Within DFT-r2SCAN, the (10$\bar{1}$1) surface plane of CaBe$_{2}$P$_{2}$ (No. 164) is found to have a surface energy of 0.53 J/m². Sr$_{2}$Ca$_{2}$Bi$_{2}$O (No. 139) (gap: HSE06, wavelength: 248, thickness: 500) was studied in r2SCAN with independent particles and HSE06's gap, where its spread of the onset of absorption between polarisations equals 0.69 eV, its absorption coefficient at 248 nm equals 97.41 per μm, its limiting solar efficiency of a film 500 nm thick equals 27.7 % and its electronic permittivity by independent particles equals 8.16. KSbS$_{2}$ (No. 15) was studied in HSE06+D3, where its calculated least direct gap equals 2.12 eV, its calculated band gap with spin-orbit coupling equals 2.02 eV, its density equals 3.45 g/cm³ and its energy above competing phases equals -22 meV/atom. When KSbS2 (C2/c) is measured, the band gap is 1.67 eV (polycrystal, 300 K, database entry flagged as not calculated) and the density is 3.26 g/cm³ (monoclinic, X-ray density). CaPr$_{2}$Cu$_{4}$P$_{4}$ (No. 12) was studied in DFT-r2SCAN, where its width of the hyperbolic range of photon energy equals 0.00 eV, its chroma C* equals 6, its lightness L* equals 71, its redness a* equals 4, its yellowness b* equals 5 and its share of sunlight that a flat surface absorbs equals 57 %. SbTeSe$_{3}$ (No. 2) was studied in vdW-DF-cx, where its calculated band gap equals 0.00 eV. Within r2SCAN+D4, Ge2SeS (Pmc21) is found to have a formation energy of -0.25 eV per atom. Within DFT-r2SCAN, ordered Sc$_{3.5}$In$_{1.5}$N (No. 139) is found to have a density of 4.89 g/cm³, an energy above competing phases of 62 meV/atom, a cohesive energy of 4.84 eV/atom and a states at Fermi level of 0.18 per eV per atom. Within r2SCAN+rVV10, the (001) surface plane of ordered ZnSiSb$_{0.5}$As$_{1.5}$ (No. 5) (remark: may be polar) is found to have a surface energy of 1.00 J/m². Within DFT-r2SCAN, La(CN$_{2}$)Br (No. 11) is found to have a net magnetic moment of 0.00 μB per atom. Within DFT-r2SCAN, CaMg$_{2}$UN$_{4}$ (No. 139) is found to have a volume of 12.6 Å³ per atom. Within DFT-HSE06, RuAsTe (No. 14) is found to have a calculated least direct gap of 1.86 eV. HfMoTc (Cmcm) was studied in r2SCAN+rVV10, where its formation energy equals -0.37 eV per atom.